Calculated properties

r²SCAN predicts that VInO4 (space group Cmcm, No. 63) (remark: without LO-TO splitting) has a highest optical phonon frequency at Γ of 943 cm-1. When VInO4 (Cmcm) is measured, the highest zone-centre phonon is 918 cm⁻¹ (Raman).
r²SCAN gives Sr2La2O5 (space group Cmcm) (remark: without LO-TO splitting) a highest optical phonon frequency at Γ of 513 cm-1.
r²SCAN predicts that MoVAlO7 (space group Pnma, No. 62) (remark: without LO-TO splitting) has a highest optical phonon frequency at Γ of 1083 cm-1.
HSE06 predicts that V2Ca2O7 (space group C2/m, No. 12) (remark: without LO-TO splitting) has a highest optical phonon frequency at Γ of 959 cm-1.
HSE06 predicts that ScHo3O6 (space group R-3, No. 148) (remark: without LO-TO splitting) has a highest optical phonon frequency at Γ of 649 cm-1.
r²SCAN predicts that Sc2Ge3O9 (space group P6_3/mcm, No. 193) (remark: without LO-TO splitting) has a highest optical phonon frequency at Γ of 950 cm-1.
r²SCAN predicts that ScBiO3 (space group R3c, No. 161) (remark: without LO-TO splitting) has a highest optical phonon frequency at Γ of 668 cm-1.
r²SCAN gives beta-Ga2Se3 (space group Cc) (remark: without LO-TO splitting) a highest optical phonon frequency at Γ of 284 cm-1.